First-principles data

EAM (force field) gives Fe2CoNi (space group P4mm) (-0.75% uniaxial strain along [100]) a volume of 11.3 Å³ per atom.
PET-OMat-S (machine-learned potential) gives hexagonal AgAl (space group P6̄m2) (ε_biax = +1.6% in the (0001) plane) a volume of 17.2 Å³ per atom. Experimentally, unstrained AgAl (R-3m) has a volume of 17.18 Å³/atom (diffraction).
DFT-PBE predicts that B1 ZnO has a volume of 10.1 Å³ per atom. As measured, ZnO (P63mc) has a volume of 11.90 Å³/atom (293 K, diffraction).
PET-OMat-S (machine-learned potential) predicts that tetragonal RuCoAl₂ (space group P4/mmm) (under uniaxial strain of -1% in the [110] direction) has a volume of 12.6 Å³ per atom.
PET-OMat-S+D3(BJ) (machine-learned potential) gives MgZnTe2 (space group P3m1) a volume of 30.6 Å³ per atom.
PET-OMat-S (machine-learned potential) gives tetragonal W₇Mo (space group P4̄m2) (under uniaxial strain of -1.5% in the [110] direction) a volume of 16.3 Å³ per atom.
DFT-PBE gives orthorhombic ScSn₂BiO₆ (space group Imm2) a volume of 15.5 Å³ per atom.
DFT-PBE gives trigonal Pb₃SeTe₂ (space group P3m1) a volume of 44.2 Å³ per atom.